{"compound": "BiCuSCl2", "space_group": "Cmcm, orthorhombic", "system": "gap: HSE06, wavelength: 1550, thickness: 500", "method": "HSE06 (with PBE's spin-orbit coupling added)", "calculated offset of the smallest direct gap above the band gap in the presence of spin-orbit interaction [eV]": 0.01}
{"compound": "HgO", "space_group": "Cmcm", "method": "r²SCAN+rVV10", "enthalpy of formation [eV per atom]": -0.40, "observed": "HgO (montroydite (red, orthorhombic), Pnma): formation enthalpy -90.83 kJ/mol (298.15 K)"}
{"compound": "U5Ge4", "space_group": "P63/mcm, hexagonal", "method": "DFT-r2SCAN", "maximum local magnetic moment [μB]": 2.70, "volume magnetization μ0M [T]": 0.84, "absolute spin polarisation at the Fermi level [%]": 76, "FM stabilisation energy against the most favourable competing order [meV per magnetic atom]": 28}
{"compound": "TbCrO4", "space_group": "Cmc21, orthorhombic", "method": "r²SCAN+U", "volume per atom [Å^3/atom]": 11.3, "observed": "TbCrO4 (I41/amd): volume 13.44 Å³/atom (diffraction)"}
{"compound": "Zr2Tl", "space_group": "I4/mcm", "method": "DFT-r2SCAN", "enthalpy of formation [eV per atom]": -0.08}
{"compound": "KAg4Br5", "space_group": "C2221, orthorhombic", "method": "r²SCAN+rVV10", "crystal density [g/cm3]": 5.68, "E_coh per atom [eV per atom]": 2.80}
{"compound": "La4Co2Cu5Si8", "space_group": "P-42m, tetragonal", "method": "DFT-r2SCAN", "net magnetic moment μ [μB per atom]": 0.01}
{"compound": "CsKMg2F6", "space_group": "Fm-3m, cubic", "method": "DFT-HSE06", "volume per atom [Å^3/atom]": 14.0}